Calculated properties

According to PET-OMAD-S (machine-learned potential), orthorhombic ordered GaP0.6Sb0.4 (Imm2) has a volume of 23.1 Å³ per atom.
According to LDA, orthorhombic ordered Hf1.5Ti0.5CN (Cmmm) has a volume of 11.1 Å³ per atom.
According to r2SCAN50, rhombohedral ordered CdS0.75Se0.125Te0.125 (R3m) ([0001] axis strained uniaxially by +2%) has a volume of 26.6 Å³ per atom.
At the PBEsol level, tetragonal NiCuIn4 (P4/mmm) shows a volume of 19.7 Å³ per atom.
At the PET-OMAD-S (machine-learned potential) level, orthorhombic Cu3NbSe2Te2 (Cmm2) shows a volume of 23.6 Å³ per atom.
According to AM05, monoclinic Zn2SnTe2Se2 (P2) has a volume of 28.2 Å³ per atom.
According to LDA, trigonal AlSiCN (P3m1) ((0001) plane strained biaxially by +1.2%) has a volume of 10.4 Å³ per atom.
According to PBEsol, monoclinic CsRbAuSb (P21/m) has a volume of 38.3 Å³ per atom.
According to TM, orthorhombic ordered Mg0.8Zn0.2O (Immm) has a volume of 9.4 Å³ per atom.
According to r2SCAN, tetragonal ordered Mg2Si0.5Sn0.5 (P4/mmm) has a volume of 23.4 Å³ per atom.
According to r2SCAN, orthorhombic BaPbTi2O6 (Pmm2) has a volume of 13.0 Å³ per atom.
According to r2SCAN, NaCu2PSe2S2 (Fmm2) has a volume of 20.4 Å³ per atom.
According to HSE06, hexagonal WRu5 (P-62m) has a volume of 13.6 Å³ per atom.
According to PBEsol, triclinic CuNb2O6 (P-1) (remark: not the ground state) has a volume of 12.4 Å³ per atom. Experimentally, CuNb2O6 (Pbcn) has a volume of 11.26 Å³/atom (diffraction).
According to r2SCAN+SOC, tetragonal Cu2AgZn (P4mm) has a volume of 13.5 Å³ per atom.
At the LDA level, orthorhombic Zr2AgAl (Pmm2) shows a volume of 18.5 Å³ per atom.
According to r2SCAN, orthorhombic Pb2CdS3 (Immm) ((001) plane strained biaxially by +4.5%) has a volume of 25.9 Å³ per atom.
According to vdW-DF-C09, orthorhombic BaLaAgS3 (Cmcm) ([001] axis strained uniaxially by +3%) has a volume of 25.6 Å³ per atom.
According to r2SCAN, tetragonal Cs2SeF2Cl4 (I4/mmm) has a volume of 29.1 Å³ per atom.
At the optPBE-vdW level, monoclinic Ga5P2AsBi2 (C2) shows a volume of 26.1 Å³ per atom.
At the r2SCAN+rVV10 level, zircon-type HfSiO4 shows a volume of 10.7 Å³ per atom. As measured, it has a volume of 10.73 Å³/atom (diffraction).
According to HSE06, trigonal GaAlNP (P3m1) ([11-20] axis strained uniaxially by -1.5%) has a volume of 15.1 Å³ per atom.
At the HSE06 level, cubic NbIrAgAl (F-43m) shows a volume of 15.8 Å³ per atom.
According to LDA, CsIrSe2 (P63/mmc) has a volume of 23.8 Å³ per atom.
At the MACE-MPA-0 (machine-learned potential) level, RbKNa2SeS (Imm2) shows a volume of 29.2 Å³ per atom.
At the PET-OMat-S (machine-learned potential) level, cubic TaRhCo4 (F-43m) shows a volume of 12.4 Å³ per atom.
According to PET-OMAD-S (machine-learned potential), trigonal PbGeSi4 (P3m1) has a volume of 23.3 Å³ per atom.
According to PET-OMat-S (machine-learned potential), cubic NbO (Pm-3m) ([111] axis strained uniaxially by -0.5%) has a volume of 12.9 Å³ per atom. Experimentally, unstrained NbO (Pm-3m) has a volume of 12.44 Å³/atom (diffraction).
According to HISS, trigonal Pd2In3 (P-3m1) ([11-20] axis strained uniaxially by +1%) has a volume of 19.9 Å³ per atom.
According to LDA, trigonal SrPtTeO6 (P312) ((0001) plane strained biaxially by -1.5%) has a volume of 13.4 Å³ per atom.
At the PBEsol level, orthorhombic ordered BaZrAs0.5P0.5 (Imma) shows a volume of 30.7 Å³ per atom.
At the MS-B86bl level, trigonal W2AgCuAl8 (P312) shows a volume of 15.4 Å³ per atom.